monoclinic CrWO₆ (space group Pm) by GW (G₀W₀@PBE) -> calculated direct band gap 4.266 eV
Nb2CSi (space group Pmc21) by r2SCAN meta-GGA -> density of states within about 0.2 eV of the Fermi energy 0.340 states/eV per atom
YNbO4 (space group Cmmm), at 5 GPa by DFT (PBE) -> maximum distance from Y to its first-shell neighbors 2.270 angstrom, volume strain ε_V -2.837 %
orthorhombic CuPdCoFe (space group Pmmm) by DFT (PBEsol) -> crystallographic density D_x 9.786 g/cm^3, mean nearest-neighbor separation 2.519 angstrom, lattice parameter along the a axis 3.486 angstrom, b-axis length 3.636 angstrom, unit-cell parameter c 3.812 angstrom, mean Cu-site bond distance (CN = 12) 2.578 angstrom
rutile-type PdF2 (space group P42/mnm) by DFT (PBE) -> density of states within about 0.2 eV of the Fermi energy 0.774 states/eV per atom
monoclinic AgScBr₄ (space group P2/m) by AM05 -> calculated E_gap 1.3 eV
4H-Ge (space group P6₃/mmc), biaxial ε_∥ = +1.5%, (101̄0) plane by DFT (PBEsol) (remark: doubtful: the k-mesh, or the interpolation on it, may be too coarse) -> lowest zone-center optical phonon frequency (negative if imaginary) 47.11 cm^-1
orthorhombic AuPdCoFe (space group Pmmm), [001]–[100] shear strain: +4.5% by DFT (PBE) -> net magnetic moment μ 1.3 Bohr magnetons per atom
Al3P3N8 (space group R-3m) by PET-OMAD-S (machine-learned potential) -> lowest zone-center optical phonon frequency (negative if imaginary) 270.4 cm^-1
Hf2TiGeO8 (space group P2) by r2SCAN meta-GGA -> minimum first-shell distance around Hf 2.032 angstrom, maximum distance from Hf to its first-shell neighbors 2.110 angstrom
tetragonal ordered BaZr₀.₅Ti₀.₅O₃ (space group P4/mmm), biaxial ε_∥ = -1.5%, (001) plane by DFT (PBEsol) (remark: doubtful) -> effective mass of electrons 0.64 m0
AuGaBr4 (space group Cmmm) by DFT-LDA -> density of states within about 0.2 eV of the Fermi energy 0.206 states/eV per atom
trigonal ordered WSe₀.₅Te₁.₅ (space group P3m1) by PBE+D3(BJ) -> formation energy from the elements -0.2 eV per atom
tetragonal ordered Sn₀.₂₅Si₀.₇₅ (space group P4̄m2) by MACE-MPA-0 (machine-learned potential) -> bulk modulus 74 GPa
orthorhombic AlBN₂ (space group Pmma), P = 3 GPa by rev-vdW-DF2 -> harmonic mean of the directional hole effective masses 1.619 m0
cubic perovskite GeTiO₃ by DFT (PBE) -> polycrystalline Poisson's ratio ν (Hill average) 0.301, longitudinal wave velocity of the polycrystalline aggregate 7.818 km/s, shear sound speed (polycrystalline) 4.175 km/s, θ_D from elastic constants 612.3 K
GaSb by HSE06 hybrid DFT -> calculated E_gap 0.6 eV; vs experiment: band gap = 0.8 eV (80 K, optical absorption edge)
orthorhombic GaFe₂O₄ (space group Imma) by MACE-MPA-0 (machine-learned potential) -> average volume per atom 11 Å^3/atom
tetragonal CuPt₂Fe (space group P4/mmm) by EAM (force field) (remark: not the ground state) -> average volume per atom 13 Å^3/atom
rutile TiO2 (space group P42/mnm), +2.25% shear strain between [100] and [001] by rigid-ion Morse (force field) -> strain energy E_s 2.231 meV/atom, shear component of the stress tensor 3.030 GPa
monoclinic In₂AuNi (space group C2/m) by DFT-LDA -> density of states within about 0.4 eV of the Fermi energy 0.411 states/eV per atom
orthorhombic ZnCa₂O₃ (space group Immm), biaxial ε_∥ = +3.6%, (001) plane by rigid-ion Morse (force field) -> average volume per atom 13 Å^3/atom
Ge₂PtS₃Se₃, free-standing 2D crystal, +0.5% equibiaxial in-plane strain by DFT (PBE) (remark: doubtful) -> conduction band minimum below the vacuum level 5.0 eV
RbLaS2 (space group R-3m), +0.8% uniaxial strain along [0001] by DFT (PBEsol) -> mean transverse normal strain -0.180 %